DFT results

## tetragonal CoMn2Ge [P4/mmm, No. 123]
rVV10 results
net magnetization: 1.30 μB/atom
observed: CoMn2Ge (F-43m): saturation moment per atom = 0.7475 μB (polycrystal, 5 K, SQUID)

## tetragonal Pd5Co3 [P4/mmm, No. 123], (001) in-plane biaxial strain of +1.5%
TM results
net magnetization: 0.94 μB/atom

## orthorhombic SnMoSe4 [Imm2, No. 44], at the lattice parameters of ZrSnSe4
r2SCAN+rVV10 results
net magnetization: 0.33 μB/atom

## rhombohedral CoBa2B2O6 [R-3m, No. 166], (0001) in-plane biaxial strain of +3.6%
DFT-r2SCAN results
net magnetization: 0.27 μB/atom

## cubic ZrTi2PbO6 [Fm-3m, No. 225], at p = 8 GPa
DFT-r2SCAN results
remark: doubtful
net magnetization: 0.18 μB/atom

## Cs2NaVClF5 [I4mm], spins alternating (001) planes
DFT-r2SCAN results
net magnetization: 0.00 μB/atom

## orthorhombic Rh2USi2 [Fmmm, No. 69]
DFT-PBEsol results
net magnetization: 0.00 μB/atom

## monoclinic Ni2Co2Ru [C2/m, No. 12]
DFT-r2SCAN results
remark: doubtful: two programs disagree under PBEsol
net magnetization: 1.16 μB/atom